compound; symmetry; system; method; remark; result; lab value
fcc Ar; Fm-3m; 2 GPa; HSE06+D3; doubtful; hole mass (harmonic mean over directions) 1.952 m_e; -
bromoform (CHBr3); P63; 8 GPa; r2SCAN+D3(BJ); doubtful; hole mass (harmonic mean over directions) 0.785 m_e; -
C10H22; P-1; -; rVV10; doubtful; hole mass (harmonic mean over directions) 2.502 m_e; -
triclinic C12H10Cl2HgN2O4; P-1; -; HSE06+D3(BJ); doubtful; hole mass (harmonic mean over directions) 1.910 m_e; -
Ge3Si3N8; C2; -; TASK; doubtful; hole mass (harmonic mean over directions) 1.461 m_e; -
monoclinic Cd3Mg4MnS4Te4; Cm; +3% strain applied along the [010] axis; DFT (PBEsol); doubtful; hole mass (harmonic mean over directions) 0.473 m_e; -
trigonal ZrHfSnS6 (zirconium hafnium tin sulfide); P3m1; -; DFT (LDA); -; hole mass (harmonic mean over directions) 0.780 m_e; -
tetragonal KRb3Li4Te4 (potassium rubidium lithium telluride); I4mm; -0.5% biaxial strain parallel to (001); DFT (PBEsol); doubtful; hole mass (harmonic mean over directions) 0.746 m_e; -
tetragonal AgF2LiSr2Te2; P-4m2; -; DFT (PBEsol); -; "hole mass (harmonic mean over directions) 0.458 m_e; shear modulus (Hill average) 24.54 GPa; Young's modulus (Hill average) 63.03 GPa; elastic constant C11 91.97 GPa; elastic constant C12 26.62 GPa"; -
Rb2BaCd2S4; C2/m; -; PBEsol+D3(BJ); doubtful; hole mass (harmonic mean over directions) 1.336 m_e; -
monoclinic C; C2/m; -; DFT (r2SCAN); -; hole mass (harmonic mean over directions) 0.496 m_e; C (diamond, Fd-3m): hole mass = 1.1 m_e (single crystal, 1e+16 carriers per cm³, 300 K, type IIb, p-type, optical)
high tridymite (O2Si); -; under +1.5% shear between [11-20] and [0001]; hybrid DFT (HSE06); doubtful; hole mass (harmonic mean over directions) 1.410 m_e; -
InSiTe3; -; sheet, -3% biaxial strain in its plane; TASK; doubtful; hole mass (harmonic mean over directions) 0.324 m_e; -
tetragonal BiGa2Ir4Nb4Sb; I-4; -; DFT (PBEsol); -; hole mass (harmonic mean over directions) 0.397 m_e; -
GeTeF6; R-3; -; DFT (r2SCAN); -; hole mass (harmonic mean over directions) 0.171 m_e; -
rhombohedral Bi4GeSe8Sn; R3m; -; DFT (r2SCAN); -; "hole mass (harmonic mean over directions) 0.829 m_e; median energy of the optical transitions 3.127 eV"; -
K2ZrF4Br2; I4/mmm; -; DFT (PBEsol); doubtful; hole mass (harmonic mean over directions) 0.815 m_e; -
tetragonal CsMnSb (cesium manganese antimonide); P4/nmm; keeping the RbMnSb lattice; SCAN; -; "hole mass (harmonic mean over directions) 0.688 m_e; largest spin moment on one atom 4.192 μB"; unstrained CsMnSb (P4/nmm): ordered moment = 4.31 μB (powder, for Mn, 10 K, neutron diffraction)
La2SiO5; C2/c; +3% biaxial strain in the (001) plane; DFT (r2SCAN); doubtful; hole mass (harmonic mean over directions) 2.422 m_e; -
monoclinic FO2RbSe; P21/m; -0.8% biaxial strain parallel to (001); DFT (PBEsol); doubtful; hole mass (harmonic mean over directions) 3.555 m_e; -
BeCd3SeTe3; Amm2; -; DFT (PBEsol); -; "hole mass (harmonic mean over directions) 0.195 m_e; shear modulus (Hill average) 17.91 GPa; Young's modulus (Hill average) 47.73 GPa; Poisson's ratio (Hill average) 0.332; longitudinal speed of sound in a polycrystal 3.538 km/s"; -
monoclinic C6H9N3S2; P21; +1.5% biaxial strain parallel to (001); rVV10; doubtful; hole mass (harmonic mean over directions) 4.475 m_e; -
AsPTe2S4; P1; -; DFT (r2SCAN); doubtful; hole mass (harmonic mean over directions) 0.696 m_e; -
triclinic C4H5IN2O; P-1; 4 GPa; GLLB-SC; -; hole mass (harmonic mean over directions) 2.592 m_e; -
orthorhombic Cu2Na4PSb; Amm2; -; DFT (PBEsol); -; "hole mass (harmonic mean over directions) 0.471 m_e; shear modulus (Hill average) 17.12 GPa; Young's modulus (Hill average) 43.48 GPa; Poisson's ratio (Hill average) 0.270; longitudinal speed of sound in a polycrystal 3.904 km/s"; -
orthorhombic C4H5NO3; P212121; -; r2SCAN+rVV10; doubtful; hole mass (harmonic mean over directions) 6.346 m_e; -
tetragonal InAlP2 (indium aluminum phosphide); P-4m2; 2 GPa; DFT (PBEsol); -; hole mass (harmonic mean over directions) 0.257 m_e; -
triclinic C7H10O5; P1; -; GAM; doubtful; hole mass (harmonic mean over directions) 6.961 m_e; -
CsRbH2; P4/mmm; -; DFT (r2SCAN); -; hole mass (harmonic mean over directions) 0.487 m_e; -
tetragonal F2I2Rb2Sr; I4/mmm; -; DFT (r2SCAN); -; "hole mass (harmonic mean over directions) 1.157 m_e; shear modulus (Hill average) 12.67 GPa; Young's modulus (Hill average) 31.28 GPa; elastic constant C11 51.90 GPa; elastic constant C12 21.49 GPa"; -
tetragonal Al5As4P; I-4; -; DFT (r2SCAN); -; "hole mass (harmonic mean over directions) 0.288 m_e; shear modulus (Hill average) 46.53 GPa; Young's modulus (Hill average) 116.8 GPa; elastic constant C11 131.8 GPa; elastic constant C12 47.91 GPa"; -
orthorhombic SrCaPd2O6 (strontium calcium palladium oxide); Amm2; -2.4% strain applied along the [010] axis; TASK; -; hole mass (harmonic mean over directions) 2.094 m_e; -